| Crystal | Symmetry | Case | Functional | Result | measured |
|---|---|---|---|---|---|
| Rb₃NbO₈ | I4̄2m | - | MACE-MPA-0 (machine-learned potential) | elastic constant C44 15.18 GPa; Poisson's ratio (Hill average) 0.306; longitudinal speed of sound in a polycrystal 4.125 km/s; transverse speed of sound in a polycrystal 2.183 km/s; elastic Debye temperature 278.6 K | - |
| Hf2RuNiBi2 | I-42d | - | SevenNet-0 (machine-learned potential) | formation energy -0.36 eV/atom | - |
| TaNb₂Ni₂Al₇ | Cm | 8 GPa | r2SCAN | longest distance from Ta to its first shell of neighbours 2.826 Å; change in volume -4.838 % | - |
| Rb₂CaBr₂I₂ | I4/mmm | - | PET-MAD-S 1.6 (machine-learned potential) | elastic constant C44 3.66 GPa; Poisson's ratio (Hill average) 0.290; longitudinal speed of sound in a polycrystal 2.572 km/s; transverse speed of sound in a polycrystal 1.398 km/s; elastic Debye temperature 133.3 K | - |
| BiSF | P6₃mc | at the lattice parameters of BiSeF | PET-MAD-S 1.6+D3(BJ) (machine-learned potential) | elastic constant C44 7.33 GPa; Poisson's ratio (Hill average) 0.243; longitudinal speed of sound in a polycrystal 2.341 km/s; transverse speed of sound in a polycrystal 1.363 km/s; elastic Debye temperature 157.3 K | - |
| Cu₂PbSnSeTe₃ | Ama2 | - | r2SCAN | formation energy -0.21 eV/atom | - |
| Au₂ZnSiS₄ | Pc | - | PET-MAD-S 1.6 (machine-learned potential) | shear modulus (Hill average) 16.21 GPa; Young's modulus (Hill average) 41.96 GPa; Poisson's ratio (Hill average) 0.294; longitudinal speed of sound in a polycrystal 3.112 km/s; transverse speed of sound in a polycrystal 1.680 km/s; elastic Debye temperature 198.5 K | - |
| MnNi₅ | Imm2 | at the lattice parameters of MnPd₅ | r2SCAN | net magnetic moment 0.55 μB/atom | - |
| Sr₂BiI | R3̄m | - | MACE-MPA-0 (machine-learned potential) | lowest optical phonon at the zone centre (negative if imaginary) 35.99 cm⁻¹ | - |
| 3R-TaS₂ | - | -1% (0001) biaxial strain | rev-vdW-DF2 | volume 19.0 Å³/atom | unstrained TaS2 (Fmm2): volume = 35.06 Å³/atom (diffraction) |
| Ti₂Ni₄CdGa | P4/mmm | - | MS1 | density of states within about 0.2 eV of the Fermi level 0.929 states/eV per atom | - |
| Mg₄LaAl₃ | P4/mmm | - | HSE06 | volume 24.1 Å³/atom | - |